Calculated properties

We ran MACE-MPA-0 (machine-learned potential) on Bᵢ⁰ in AgAl₅ (space group P3m1) (Al-rich limit, 48-atom supercell) and found that its formation energy is 0.6 eV.

When a (110)-oriented BaMgH₄ surface (space group Cmcm) (11.8 Å thick) is calculated with HISS, the ionization energy is 4.1 eV.

When Ga_Si in NbNiSi (space group P4/nmm) (substitution level 1/8) is calculated with DFT-PBEsol, the substitution energy is 1.3 eV.

When a (110)-oriented CaNbRh₂ surface (space group P4/mmm) (11.1 Å thick) is calculated with DFT-r2SCAN, the density of states within about 0.2 eV of the Fermi level is 0.699 states/eV per atom.

We ran DD-PBE0 on V_Ga⁰ (site 4 of 4) in ordered GaSe₀.₇₅S₀.₂₅ (space group Pmn2₁) (supercell of 32 atoms) (remark: doubtful) and found that its calculated widest gap near the Fermi level is 0.877 eV, its net spin moment of the cell is 0.500 μB and its largest spin moment on one atom is 0.072 μB.

When SnGeSi₅C₃ (space group Cm) is calculated with PET-MAD-S 1.6 (machine-learned potential), the shear modulus (Hill average) is 82.62 GPa, the Young's modulus (Hill average) is 204.1 GPa, the highest zone-centre vibration of the computed cell is 823.1 cm⁻¹, the energy of mixing from SnGeSi8 and SnGeC8 in the Cm structure is -142.3 meV/atom, the Poisson's ratio (Hill average) is 0.235 and the longitudinal speed of sound in a polycrystal is 7.653 km/s.

When the (10-10) surface of ScGaN2 (space group R-3m) (5.4 Å film) is calculated with DFT-r2SCAN, the electron affinity is 2.5 eV.

When K2NiF4-type dicalcium germanate is calculated with DFT-r2SCAN (remark: doubtful), the hole mass (harmonic mean over directions) is 1.284 m_e.

We ran MACE-MPA-0 (machine-learned potential) on W_Ta⁰ (site 1 of 3) in Ta₆WC₇ (space group C2/m) (56-atom supercell, referenced to the pure elements) and found that its formation energy is 1.6 eV.

When a (112̄0)-oriented double hexagonal close-packed iron(I) hydride surface (5.2 Å thick) is calculated with DFT-PBEsol, the density of states within about 0.2 eV of the Fermi level is 0.642 states/eV per atom, the spin polarisation near the Fermi level is -62.83 % and the largest spin moment on one atom is 2.469 μB.

We ran DFT-PBEsol on a film with its surfaces parallel to the (100) planes of HfMo₂Ga₂ (film thickness ~10 Å, plane indexed on the ordered lattice, Al replacing the outermost Ga atoms) and found that its mean distance to the nearest neighbour is 2.563 Å, its height between the outermost atoms is 8.983 Å and its distance from a replaced site to the nearest atom of the rest of the film is 2.492 Å.

When NbWSe₄ (space group Pm) is calculated with rVV10, the volume is 22 Å³/atom.

When a (101)-oriented Ti₃GaN surface (space group P4/mbm) (13.5 Å thick) is calculated with DFT-HSE06, the calculated band gap is 0.0 eV.

We ran DFT-PBEsol on a (111)-oriented Cs₂PoI₆ surface (space group Fm3̄m) (6.8 Å thick) and found that its surface energy is 0.1 J/m2.

When V_La⁰ in La₂Au₃Zn₆ (space group P31m) (33-atom supercell, referenced to the pure elements) is calculated with DFT-r2SCAN, the formation energy is 3.4 eV.

We ran SevenNet-l3i5 (machine-learned potential) on Li_Zr⁰ in LiZrRhSn (space group F4̄3m) (32-atom supercell, referenced to the pure elements) and found that its formation energy is 0.5 eV.

When a (100)-oriented Pt₂NiCu₃ surface (space group C2/m) (11.7 Å thick) is calculated with DFT-r2SCAN, the work function is 4.8 eV.

We ran DFT-r2SCAN on Pd₈AuIn₂ (space group Immm) and found that its lattice constant a is 4.237 Å, its lattice constant b is 7.092 Å, its lattice constant c is 12.13 Å, its density is 11.65 g/cm³, its mean distance to the nearest neighbour is 2.714 Å and its shortest distance between two atoms is 2.682 Å.

When Hf substituting for Sc in ScGaAl (space group P-6m2) (1 in 12) is calculated with PET-OMat-S (machine-learned potential), the substitution energy is 0.5 eV.

When a (112̄0)-oriented Y₂PdAs₂ surface (space group P6₃mc) (6.4 Å thick) is calculated with HISS (remark: doubtful: this k-mesh is coarse for a metal), the electron affinity is 3.7 eV.

We ran HISS on a (010)-oriented Ba₅Bi₂O₂ surface (space group C2/m) (8.3 Å thick) and found that its calculated band gap is 0.2 eV.

We ran DFT-r2SCAN on Au₂AgZn (space group P4/mmm) and found that its density of states within about 0.4 eV of the Fermi level is 0.250 states/eV per atom.

When a (112̄0)-oriented MgAcReO₆ surface (space group P312) (10.5 Å thick) is calculated with DFT-PBEsol, the surface energy is 1.0 J/m2.

When YAuSi (space group Pnma) is calculated with mBEEF (remark: doubtful: it includes the strain energy of another functional's geometry), the formation energy is -0.9 eV/atom.

We ran MACE-MPA-0+D3(BJ) (machine-learned potential) on In₂HfO₅ (space group Cmcm) and found that its shear modulus (Hill average) is 50.47 GPa, its Young's modulus (Hill average) is 135.8 GPa, its Poisson's ratio (Hill average) is 0.346, its longitudinal speed of sound in a polycrystal is 5.527 km/s, its transverse speed of sound in a polycrystal is 2.684 km/s and its elastic Debye temperature is 368.5 K.

When NbNi3 (space group R-3m) is calculated with DFT-r2SCAN, the volume is 12 Å³/atom. In experiments on NbNi3 (Pmmn), the volume is 12.32 Å³/atom (diffraction).

When Ni_Ge in argutite (germanium(IV) oxide) (substitution level 1/16) is calculated with DFT-HSE06, the calculated gap between filled and empty levels is 2.357 eV.

When BaYCuTe₃ (space group Cmcm) is calculated with mTASK, the calculated widest gap near the Fermi level is 1.611 eV and the calculated gap between filled and empty levels is 1.611 eV.

When V_Pt⁰ (8-fold site) in Ca₂Pt₃InGa₄ (space group P4̄m2) (30-atom supercell, referenced to the pure elements) is calculated with DFT-r2SCAN, the formation energy is 1.8 eV.

When a (110)-oriented Sc₂FeAg surface (space group P4/mmm) (4.4 Å thick) is calculated with PET-OMat-S (machine-learned potential), the surface energy is 1.0 J/m2.

We ran PET-OMat-S (machine-learned potential) on MgAu2Bi (space group P4/mmm) and found that its bulk modulus is 80 GPa.

We ran PBEsol+DMFT on β-cobalt metal and found that its largest lasting moment of a d shell in the paramagnet is 0.610 μB, its largest instantaneous moment of a d shell is 1.575 μB and its mass enhancement of the quasiparticles is 1.972.